DFT results

## hexagonal SnTe [P6₃mc]
LDA results
mean atomic volume: 31 A^3/atom
measured: SnTe (Fm-3m): volume 31.45 Å³/atom (diffraction)

## rhombohedral CaO₃Zr [R3c]
rigid-ion Morse (force field) results
mean atomic volume: 13 A^3/atom
measured: CaO3Zr (Pm-3m): volume 12.99 Å³/atom (diffraction)

## trigonal CdSe₃Zn₂ [P3m1], at 1.5 GPa
HSE06 results
mean atomic volume: 24 A^3/atom

## trigonal LuSi₂SrZn₂ [P3̄m1]
PBEsol results
mean atomic volume: 20 A^3/atom